Simulation summary

ZrTe3O8 in Ia-3 | PBE0 | calculated energy band gap: 5.91 eV
ZnWO4 in P2/c | DFT-PBE (remark: of the electrons alone, at long wavelengths) | RI: 2.29 | n$_{max}$ − n$_{min}$: 0.181 [measured: refractive index 2.2]
tetragonal Ti$_2$Ag in I4/mmm | hybrid DFT (HSE06) | unit-cell parameter a: 2.961 Å | lattice constant c: 11.708 Å [measured: a = 2.96, c = 11.85 Å (MoSi2 type (C11b), converted to the accepted unit cell)]
NdTe2 in P4/nmm | PBE+D3 | unit-cell parameter a: 4.450 Å | lattice constant c: 9.035 Å [measured: a = 4.377, c = 9.06 Å (Cu2Sb type)]
α-arsenic(III) telluride in C2/m | revPBE+D3 | calculated energy band gap: 0.00 eV [measured: band gap 1.0 eV (monoclinic, 0 K)]
hexagonal Ba$_3$NiSb$_2$O$_9$ in P6$_3$mc | r2SCAN+D4 | Ni spin magnetic moment m$_s$: 1.61 Bohr magnetons
hexagonal Sc$_5$Ga$_3$ in P6$_3$/mcm | BLYP | volume: 22.1 A^3/atom
antifluorite magnesium plumbide | BLYP | calculated energy band gap: 0.00 eV
Heusler Ni2VSn in Fm-3m | vdW-DF2 | unit-cell parameter a: 6.211 Å [measured: a = 6.035 Å (diffraction)]
rock-salt ThC in Fm-3m | PET-MAD (a learned potential that was trained on r2SCAN), at its own relaxed structure and not DFT's | volume: 18.4 A^3/atom
AlB2-type ScB2 in P6/mmm | revTPSS | c$_{33}$: 386 GPa | c$_{44}$: 200 GPa | c$_{66}$: 233 GPa
tetragonal SrAuSi$_3$ in I4mm | LAK | unit-cell parameter a: 4.434 Å | lattice constant c: 9.966 Å [measured: a = 4.409, c = 9.947 Å]